Computed values

[r2SCAN meta-GGA] CuBiS2 in Pnma, orthorhombic: distance from sulfur to the furthest atom in its first coordination sphere = 2.568 Å
[HSEsol+SOC] VRu3 in P63/mmc, hexagonal: DOS within ~0.2 eV of E_F = 0.934 states/eV per atom
[DFT (PBEsol)] zinc aluminum telluride in I-4, tetragonal: average electron effective mass = 0.32 m₀
[PET-OMat-S (machine-learned potential)] CsLaSeTe in R3m, rhombohedral: ΔE_f = -1.65 eV atom⁻¹
[DFT (PBEsol)] Cu2CaSnSe3S in Cm, monoclinic: V/N = 24.2 Å^3/atom
[B1WC] high-temperature hexagonal barium aluminum oxide: V/N = 14.6 Å^3/atom; vs experiment: volume = 14.82 Å³/atom (diffraction)
[DFT (PBEsol)] Ba2CoIr3Cu2 in Pm, monoclinic: DOS within ~0.4 eV of E_F = 0.681 states/eV per atom, spin polarization near the Fermi level = -19.33 %, G_H = 36.75 GPa, VRH Young's modulus = 96.85 GPa, frequency of the highest optical mode at Γ in the computed cell = 268.2 cm-1, maximum atom-resolved spin moment = 1.395 μB
[DFT (PBEsol)] CuAgB2S2Se2 in C2, monoclinic, (010) plane strained biaxially by +1.6% (remark: without LO-TO splitting): highest Γ-point phonon frequency = 642 cm-1
[DFT (PBEsol)] Fe5SiAs in P4/mmm, -2% biaxial strain in the (001) plane: a-axis lattice constant = 3.630 Å, length of lattice vector c = 6.302 Å, D_calc = 7.644 g/cm^3, mean distance to the closest neighbouring atom = 2.389 Å, minimum first-shell distance around Si = 2.438 Å, distance from silicon to the furthest atom in its first coordination sphere = 2.567 Å
[DFT (PBEsol)] Au2CdSiS4 in Pmn21, orthorhombic: G_H = 13.30 GPa, VRH Young's modulus = 35.69 GPa, ν (Hill average) = 0.341, speed of sound (longitudinal, polycrystalline) = 2.932 km/s, polycrystalline transverse sound velocity = 1.439 km/s
[HSE06 hybrid DFT] Ca2H3Br in P-3m1, trigonal: computed band-gap energy = 2.54 eV
[HSE06+D3(BJ)] WHfS4 in P-6m2, hexagonal, same cell size and shape as WMoS4: computed band-gap energy = 0.00 eV